compound, symmetry, case, experiment, functional, result
GaMnNi2, Fm-3m, -, "saturation moment per atom 1.04 μB (L21, spontaneous magnetisation at 4.2 or 5 K)", revPBE, net magnetic moment μ 1.1 μ_B/atom
GeK4P4S12, C2/c, -, -, r²SCAN, lattice constant a 12.303 Å; b-axis lattice constant 7.932 Å; c 23.421 Å; lattice angle β 100.45 deg
AgAlTe2 (silver aluminum telluride), I-42d, -, -, OFR2, formation energy -0.4 eV atom⁻¹
Bi12SiO20 (bismuth silicon oxide), I23, based on the r2SCAN crystal structure, band gap 3.25 eV (298 K), PBE0, calculated band gap 4.3 eV
calcite-type magnesium carbonate, -, -, static permittivity 8.1 (298 K), PBE+D3, total (electronic + ionic) dielectric constant 7
ZnWO4, P2/c, -, -, B3LYP, isotropic shear modulus 35.5 GPa; E_iso 97.6 GPa; polycrystalline Poisson's ratio ν 0.374; second-order elastic constant C11 220 GPa; second-order elastic constant C12 76.2 GPa; second-order elastic constant C13 112 GPa
V6O13 (hexavanadium tridecaoxide), C2/m, -, formation enthalpy -4455 kJ/mol, HSEsol, formation energy -2.5 eV atom⁻¹
AgAuTe4, P2/c, -, -, SCAN, isotropic shear modulus 20.1 GPa; E_iso 49.3 GPa; polycrystalline Poisson's ratio ν 0.229; second-order elastic constant C11 61.0 GPa; second-order elastic constant C12 21.2 GPa; second-order elastic constant C13 20.6 GPa
wurtzite InN, P63mc, -, formation enthalpy -17 kJ/mol, HSE06+D3, formation energy 0.0 eV atom⁻¹
L12 AlZr3, -, -, volume 21.18 Å³/atom (diffraction), PBEsol, V/N 20 Å³/atom
rock-salt lead sulfide, -, -, static permittivity 170, revPBE+D3, total (electronic + ionic) dielectric constant 114
Heusler Co2GaV, -, -, "formation enthalpy -113 kJ/mol, or -0.294 eV per atom (at 298 K, by direct synthesis calorimetry)", r²SCAN, formation energy -0.3 eV atom⁻¹
6H-B phase of Ba3NiO9Sb2, -, -, "Ba3NiO9Sb2 (P63/mmc): static permittivity 14 (ceramic, at 7.8 GHz)", "r²SCAN, with PBEsol+U's ε∞", total (electronic + ionic) dielectric constant 19
Heusler GaHfNi2, -, based on the r2SCAN crystal structure, -, RPA, cohesive energy E_coh 4.95 eV atom⁻¹
hexagonal iron germanide, P6/mmm, -, -, r²SCAN0, formation energy 0.1 eV atom⁻¹
cryolite (sodium hexafluoroaluminate), -, -, volume 11.75 Å³/atom (diffraction), vdW-DF-cx, V/N 12 Å³/atom
CsCl-type cesium bromide, Pm-3m, structure relaxed with r2SCAN+rVV10, band gap 7.3 eV, r²SCAN with spin-orbit coupling, calculated band gap 5.2 eV
Sr(NO3)2, Pa-3, -, "static permittivity 5.18 (Sr(NO3)2 structure, single crystal, 298 K)", r²SCAN+D3, total (electronic + ionic) dielectric constant 5
Ge3Lu5, P6_3/mcm, -, "a = 8.24, c = 6.17 Å (hexagonal)", vdW-DF2, lattice constant a 8.440 Å; c 6.373 Å
NaBrO3, P213, -, -, HSEsol, calculated Eg^dir 6.49 eV
K3SmAs2S8, C2/c, -, -, PBEsol, formation energy -0.9 eV atom⁻¹
BiO12Pb3V3, Cc, -, -, r²SCANh, calculated Eg^dir 3.74 eV
B1 calcium oxide, -, -, bulk modulus 111.2 GPa (powder), PBE+D3, bulk modulus K 113 GPa
Tm2S3 (thulium(III) sulfide), Ia-3, -, volume 24.35 Å³/atom (diffraction), vdW-DF2, V/N 26 Å³/atom